Simulation summary

As measured, Fe3Si (Fm-3m) has a volume of 11.34 Å³/atom (diffraction). Within PET-OMat-S (machine-learned potential), Fe3Si (space group Pm-3m) is found to have a volume of 11.4 Å3/atom.
Within PBEsol, KLaRu₂O₆ (space group I4̄2m, no. 121) (+0.75% biaxial strain in the (001) plane) (remark: doubtful) is found to have a volume of 11.8 Å3/atom.
Ga₂NP (space group P3m1, no. 156) was studied in RPBE, where its volume equals 16.6 Å3/atom.
BaHfZn₂ (space group P4/mmm, no. 123) (+1% uniaxial strain along [110]) was studied in PBE, where its volume equals 24.6 Å3/atom.
Within PW91, L12 AuPd₃ is found to have a volume of 16.0 Å3/atom.
Within SevenNet-l3i5 (machine-learned potential), WMoN (space group R3m, no. 160) is found to have a volume of 12.2 Å3/atom.
Zn4S3Se (space group Pm) (+1.5% uniaxial strain along [001]) was studied in PBEsol, where its volume equals 20.1 Å3/atom.
Within SevenNet-l3i5 (machine-learned potential), CdZnS2 (space group R3m) is found to have a volume of 23.1 Å3/atom.
Within PET-OMat-S (machine-learned potential), MnFeGa₄O₈ (space group F4̄3m, no. 216) (-1.2% uniaxial strain along [110]) (remark: not the ground state) is found to have a volume of 11.2 Å3/atom.
GeSiCSn (space group P3m1) was studied in SevenNet-0 (machine-learned potential) (remark: doubtful: it relaxed to a cell whose proportions differ from the given one's by over 8%), where its volume equals 18.4 Å3/atom.
Within PBE, Ba2ScNbO6 (space group P4/mmm) is found to have a volume of 14.4 Å3/atom.
In the lab, PdCu3 (Pm-3m) shows a volume of 12.56 Å³/atom (diffraction). L12 PdCu₃ (space group Pm3̄m, no. 221) was studied in PBE, where its volume equals 12.8 Å3/atom.
Within rev-vdW-DF2, Mo₃S₄Se₂ (space group P3m1, no. 156) is found to have a volume of 18.5 Å3/atom.
Within PBE, CoPd (space group R3̄m, no. 166) is found to have a volume of 13.4 Å3/atom.
SnGeO4 (space group Pnc2) was studied in MACE-MPA-0 (machine-learned potential), where its volume equals 10.9 Å3/atom.
Within PBE+D3(BJ), BeZnO₂ (space group P3m1, no. 156) is found to have a volume of 9.4 Å3/atom.